## FeSbO4 (space group I41md, #109), -1.2% biaxial strain in the (001) plane
HSE06 results
calculated smallest direct gap: 3.244 eV
energy relative to the unstrained cell: 3.542 meV/atom
mean in-plane stress, positive in tension: -4.373 GPa

## LaVMnP2 (space group I-4m2, #119)
PET-OMat-S (machine-learned potential) results
shear modulus (Hill average): 41.13 GPa
Young's modulus (Hill average): 105.9 GPa
elastic constant C11: 123.0 GPa
elastic constant C12: 55.42 GPa
elastic constant C13: 66.95 GPa
elastic constant C33: 123.9 GPa

## NpNi2Ge2 (space group P4/mmm, #123)
PBEsol results
volume: 15.3 Å³ per atom

## Zn4HfGeO8 (space group C2/m)
mBJ results
calculated smallest direct gap: 3.569 eV

## PbSnSe2 (space group P21/m), on the lattice of PbSnS2
r2SCAN+rVV10 results
mean distance to the nearest neighbour: 2.763 Å
mean distance from the Se site to its first shell of neighbours: 2.874 Å

## TiV3Te8 (space group R-3m, #166), spins 120° order
rVV10 results
mean distance to the nearest neighbour: 2.754 Å

## ZnTe (space group P6422, #181), -3% biaxial strain in the (10-10) plane
TASK results
hole mass (harmonic mean over directions): 0.247 m_e
lab value: unstrained ZnTe (F-43m): hole mass = 0.65 m_e (298 K)

## C10H16N2O2 (space group P-1, #2), at 1 GPa
DD-RSH-CAM results
calculated smallest direct gap: 6.032 eV

## Cd4Zn2S3Te3 (space group P3m1, #156)
PBEsol results
lattice constant a: 4.256 Å
lattice constant c: 20.85 Å
density: 5.378 g/cm³
mean distance to the nearest neighbour: 2.497 Å

## PdNb2S6 (space group C2/m, #12), +2.4% biaxial strain in the (010) plane
vdW-DF2 results
volume: 22.8 Å³ per atom

## GdSH (space group P4/nmm)
HSE06 results
calculated band gap: 0.34 eV

## SmSF (space group P4/nmm), at 12 GPa
HSE06 results
remark: doubtful
calculated band gap: 0.97 eV
lab value: SmSF (P4/nmm) at ambient pressure: band gap = 2.53 eV (optical absorption edge)